Compound & Space group & System & Functional & Result & experimental value \\
\hline
NaHS & I4/m & +1.2% biaxial strain in the (001) plane & DFT (LDA) & ΔE vs. the undeformed cell 1.079 meV per atom; direction-averaged in-plane stress σ$_{ip}$ (positive for tension) 0.776 GPa & - \\
ZnTe & F-43m & +2.25% biaxial strain in the (111) plane & DFT-HSE06 & theoretical VBM–CBM gap 1.93 eV & unstrained ZnTe (F-43m): band gap 2.26 eV \\
L12 Pt$_3$Ag & - & - & DFT-HSE06 & theoretical VBM–CBM gap 0.00 eV & - \\
Cu4S3O & I-42m & at 7.5 GPa & DFT-r2SCAN & electronic DOS in a window of about ±0.2 eV centered on the Fermi energy 0.407 states/eV per atom & - \\
Zn$_2$LaS$_3$ & P-3m1 & - & DFT-r2SCAN & atomic volume 19.3 Å3/atom & - \\
AgHg$_2$GaS$_4$ & I-42m & - & PET-OMat-S (machine-learned potential) & lowest zone-center optical phonon frequency (negative if imaginary) 29.46 1/cm & - \\
ordered Sn$_{0.2}$Si$_{0.7}$Ge$_{0.1}$ & Cm & - & HSEsol & atomic volume 22.5 Å3/atom & - \\
W$_3$Cu$_2$Al$_3$ & P3m1 & - & TM & electronic DOS in a window of about ±0.2 eV centered on the Fermi energy 0.573 states/eV per atom & - \\